Simulation summary

1. InCdNa2 (space group F-43m): r2SCAN meta-GGA volume 24 Å³/atom
2. ZnAg2SiTe3S (space group Cm): HSE06 hybrid DFT volume 28 Å³/atom
3. Ir7Fe5 (space group I-4m2): r2SCAN meta-GGA volume 13 Å³/atom
4. SnAg2Ba2 (space group Immm): r2SCAN meta-GGA volume 31 Å³/atom
5. Nd2SiP (space group Cmcm): r2SCAN+rVV10 volume 25 Å³/atom
6. VO2(M1) (space group P21/c): r2SCAN meta-GGA volume 10 Å³/atom [experiment: volume = 9.79 Å³/atom (diffraction)]
7. ScCu2 (space group I4/mmm): r2SCAN meta-GGA volume 15 Å³/atom
8. Tl2CdLi3 (space group P4/mmm): r2SCAN meta-GGA volume 20 Å³/atom
9. Sc5Mo2 (space group I4/mmm): r2SCAN meta-GGA volume 22 Å³/atom
10. gallium arsenate (space group P2_1/c): r2SCAN meta-GGA volume 9 Å³/atom [experiment: GaAsO4 (P3121): volume = 13.61 Å³/atom (173 K, diffraction)]
11. Cu3Ir (space group Pnma): r2SCAN meta-GGA volume 12 Å³/atom
12. nickel metavanadate (space group P-1): r2SCAN+U volume 11 Å³/atom [experiment: volume = 10.88 Å³/atom (diffraction)]
13. Al8CoY2 (space group P4/mmm): r2SCAN meta-GGA volume 18 Å³/atom
14. CsSmMnSe3 (space group Cmcm): r2SCAN meta-GGA volume 32 Å³/atom [experiment: volume = 31.32 Å³/atom (153 K, diffraction)]
15. lithium aluminum selenide (space group I-42d): r2SCAN+rVV10 volume 23 Å³/atom
16. Co12Mn5Y2 (space group R-3m): r2SCAN meta-GGA volume 13 Å³/atom